Calculated properties

Mg₆GaGe₂ (space group Immm); r2SCAN meta-GGA; volume 22 Å3/atom
Fe₁₄ZnGe (space group Cmmm); r2SCAN meta-GGA; volume 12 Å3/atom
La₂Zn₅Sn (space group Cmcm); r2SCAN meta-GGA; volume 22 Å3/atom; vs expt.: volume = 21.76 Å³/atom (200 K, diffraction)
ScTiN₂ (space group P4/mmm); r2SCAN meta-GGA; volume 10 Å3/atom
Ta₅B₆ (space group Cmmm); r2SCAN meta-GGA; volume 11 Å3/atom; vs expt.: volume = 10.61 Å³/atom (diffraction)
Ag₂HgSiSeS₃ (space group Cm); r2SCAN meta-GGA; volume 23 Å3/atom
orthorhombic BiCrO₃; HSE06 hybrid DFT; volume 12 Å3/atom; vs expt.: BiCrO3 (C2/c): volume = 11.79 Å³/atom (130 K, diffraction)
SrCa₂P₂ (space group P3̄m1); r2SCAN+rVV10; volume 28 Å3/atom
LuIn₁₇Al₆O₃₆ (space group P1); r2SCAN meta-GGA; volume 12 Å3/atom
Fe₂Co₂Al (space group R3̄m); r2SCAN meta-GGA; volume 11 Å3/atom
AuCu3-type YSn₃; r2SCAN+rVV10; volume 26 Å3/atom
tetradymite Bi₂Te₂S; r2SCAN meta-GGA; volume 33 Å3/atom; vs expt.: volume = 32.48 Å³/atom (diffraction)
Na2Mn2Si2O7 (space group P21/c); r2SCAN+U; volume 13 Å3/atom; vs expt.: volume = 12.86 Å³/atom (diffraction)
HfZr₅C₅ (space group Cm); r2SCAN meta-GGA; volume 14 Å3/atom
FeCoB (space group Fmmm); r2SCAN meta-GGA; volume 9 Å3/atom
Bi₄GeTe₇ (space group P3̄m1); r2SCAN+rVV10; volume 34 Å3/atom
CsNaSe (space group P4/nmm); r2SCAN meta-GGA; volume 34 Å3/atom; vs expt.: volume = 33.56 Å³/atom (diffraction)
BaAg₂Te₂ (space group Pnma); r2SCAN meta-GGA; volume 30 Å3/atom
RuTeSe (space group P2₁3); r2SCAN+rVV10; volume 20 Å3/atom
BSe (space group R3̄m); r2SCAN+D4; volume 16 Å3/atom
Tl₂SnO₃ (space group Pnma); r2SCAN meta-GGA; volume 18 Å3/atom
Tl₂S (space group R3); r2SCAN+rVV10; volume 29 Å3/atom; vs expt.: volume = 28.71 Å³/atom (diffraction)
TaAu₂ (space group Immm); r2SCAN meta-GGA; volume 17 Å3/atom
K₂Pt₂Sn (space group C2/c); r2SCAN+rVV10; volume 26 Å3/atom